DFT results

According to AM05, GeSi2O6 in C2 (remark: doubtful) has a directionally averaged hole effective mass (harmonic mean) of 3.443 mₑ. According to DFT-PBEsol, MnP-type NiSi in Pnma, No. 62 ((001) plane strained biaxially by +2.4%) has a mean atomic volume of 12.1 Å³ per atom. As measured, unstrained NiSi (Pnma) has a volume of 12.15 Å³/atom (diffraction). According to SevenNet-0 (machine-learned potential), Sr$_{2}$TiRuO$_{6}$ in I4/m, No. 87 (remark: without LO-TO splitting) has a maximum zone-center phonon frequency (no LO-TO splitting) of 727 cm-1. According to DFT-PBEsol, δ1-MoN (remark: without LO-TO splitting) has a maximum zone-center phonon frequency (no LO-TO splitting) of 504 cm-1. At the AM05 level, KNa$_{5}$S$_{6}$ in Amm2, No. 38 shows a mean atomic volume of 24.4 Å³ per atom. According to PET-MAD-S 1.6 (machine-learned potential), HfW$_{2}$MoN$_{4}$ in P$\bar{3}$m1, No. 164 has a VRH shear modulus G of 188.9 GPa, a VRH-averaged elastic modulus E of 471.6 GPa, an elastic tensor component C$_{11}$ of 484.8 GPa, an elastic tensor component C$_{12}$ of 201.2 GPa, an elastic tensor component C$_{13}$ of 206.4 GPa and an elastic tensor component C$_{33}$ of 635.6 GPa. At the DFT (r2SCAN) level, HfNbTiN$_{3}$ in Imm2, No. 44 shows a density of states N(E) averaged over approximately E$_{F}$ ± 0.2 eV of 0.335 states/eV per atom. According to rSCAN, Pb$_{2}$FeCoO$_{6}$ in Fm$\bar{3}$m, No. 225 (under 12 GPa pressure) has a density of states N(E) averaged over approximately E$_{F}$ ± 0.2 eV of 0.536 states/eV per atom, a spin polarization ratio near the Fermi energy of -3.40 % and a maximum site-projected spin moment of 2.972 μB. At the DFT-PBEsol level, vacancy-ordered double perovskite Cs$_{2}$TeCl$_{6}$ in Fm$\bar{3}$m, No. 225 shows a calculated E$_{g}$ (direct) of 2.782 eV. At the optB88-vdW level, ordered WSe$_{1.5}$Te$_{0.5}$ in P3m1, No. 156 shows a calculated electronic band gap of 0.73 eV. At the DFT-PBE level, ZrSi$_{3}$O$_{8}$ in Fmm2, No. 42 shows a lattice parameter a of 5.487 angstrom, a cell parameter along the b axis of 13.02 angstrom, a c lattice constant of 14.03 angstrom, a density of 2.010 g/cc, a mean nearest-neighbour distance of 1.651 angstrom and a shortest O nearest-neighbour distance of 1.620 angstrom. According to DFT (r2SCAN), Zr2CN in P4/mmm (on the lattice of Ti2CN) has a lowest zone-centre optic mode frequency (negative when imaginary) of 266.4 cm-1. At the MACE-MPA-0+D3(BJ) (machine-learned potential) level, 2H-SiC in P63mc (+1% uniaxial strain along [0001]) shows an E$_{strained}$ − E$_{unstrained}$ of 1.898 meV per atom and an applied uniaxial stress (σ > 0 for tension) of 5.727 GPa. According to DFT (r2SCAN), GaN in R$\bar{3}$m, No. 166 (remark: without LO-TO splitting) has a maximum zone-center phonon frequency (no LO-TO splitting) of 843 cm-1. Experimentally, GaN (F-43m) has a highest zone-centre phonon of 552 cm⁻¹. At the DFT-PBEsol level, ScIn$_{2}$YN$_{4}$ in P3m1, No. 156 shows a directionally averaged hole effective mass (harmonic mean) of 1.121 mₑ, a VRH shear modulus G of 37.30 GPa, a VRH-averaged elastic modulus E of 101.2 GPa, an elastic tensor component C$_{11}$ of 206.2 GPa and an elastic tensor component C$_{12}$ of 118.0 GPa. At the vdW-DF level, MnAu in Pm-3m (-0.5% uniaxial strain along [001]) shows a mean atomic volume of 17.5 Å³ per atom. At the DFT-PBEsol level, Ge$_{2}$SiN$_{4}$ in I$\bar{4}$2d, No. 122 (+3% strain along [100], no Poisson relaxation) shows a calculated electronic band gap of 2.00 eV. At the r²SCAN+rVV10 level, ordered W$_{0.25}$Mo$_{0.75}$Se$_{2}$ in Pm, No. 6 shows a density of states N(E) averaged over approximately E$_{F}$ ± 0.4 eV of 0.242 states/eV per atom. According to DFT-PBE, Al$_{7}$PAs$_{6}$ in R3m, No. 160 (uniaxial strain ε = +2.4% along [0001]) has a lattice parameter a of 4.010 angstrom, a c lattice constant of 70.70 angstrom, a density of 3.386 g/cc, a mean nearest-neighbour distance of 2.467 angstrom, a shortest As nearest-neighbour distance of 2.477 angstrom and a maximum first-shell As–neighbour separation r$_{max}$ of 2.515 angstrom. At the DFT-PBE level, PbSb2O6-type CaSb2O6 in P-31m shows a density of 5.035 g/cc, a mean nearest-neighbour distance of 2.066 angstrom, a lattice parameter a of 5.316 angstrom, a c lattice constant of 5.114 angstrom and an average nearest-neighbor distance at the 6-coordinate Ca site of 2.434 angstrom. In experiments on CaSb2O6 (P-31m), a = 5.241, c = 5.022 Å. At the DFT-PBEsol level, ScAlO$_{3}$ in R32, No. 155 shows an average electron effective mass of 1.79 mₑ. At the DFT-PBE level, ordered Sc$_{0.5}$In$_{0.25}$Al$_{0.25}$N in Cmmm, No. 65 (uniaxial strain ε = -1% along [100]) shows a lattice parameter a of 6.265 angstrom, a cell parameter along the b axis of 9.029 angstrom, a c lattice constant of 3.145 angstrom, a density of 5.371 g/cc, a mean nearest-neighbour distance of 2.182 angstrom and a shortest In nearest-neighbour distance of 2.336 angstrom. According to DFT (LDA), NaYAsBr in R3m (at 6 GPa) has a mean atomic volume of 22.2 Å³ per atom. At the DFT-PBE level, CuInPCl in P2/m, No. 10 (under 3 GPa pressure) shows a density of states N(E) averaged over approximately E$_{F}$ ± 0.4 eV of 0.274 states/eV per atom. According to MS2, Li2TaVO6 in P4/m has a ΔH$_{f}$ of -2.49 eV/atom. At the r²SCAN+rVV10 level, BiI in Fm$\bar{3}$m, No. 225 shows a density of states N(E) averaged over approximately E$_{F}$ ± 0.2 eV of 0.797 states/eV per atom, an average band velocity magnitude at E$_{F}$ of 11.06 10⁵ m/s and an energy difference ΔE with respect to the C2/m phase of 655.3 meV per atom. At the PBE0 level, Na5CoSO2 in P4/mmm (-1.5% biaxial strain in the (001) plane) shows a net magnetization of 0.22 μ_B/atom. According to DFT-PBE, Lu$_{8}$CoIn$_{3}$ in P6$_{3}$mc, No. 186 has a ΔH$_{f}$ of -0.36 eV/atom. At the DFT (r2SCAN) level, InGa$_{2}$SbBi$_{2}$ in P3m1, No. 156 shows a calculated electronic band gap of 0.00 eV. According to DFT-PBEsol, hexagonal Rb3Bi in P63/mmc has a calculated electronic band gap of 0.00 eV. According to DFT-PBE, ScGe$_{2}$InTe$_{5}$ in P3m1, No. 156 (under 4 GPa pressure) has a calculated electronic band gap of 0.00 eV. At the PBE+D3(BJ) level, NbSeTe in P3m1, No. 156 (remark: doubtful) shows a density of states N(E) averaged over approximately E$_{F}$ ± 0.4 eV of 0.798 states/eV per atom.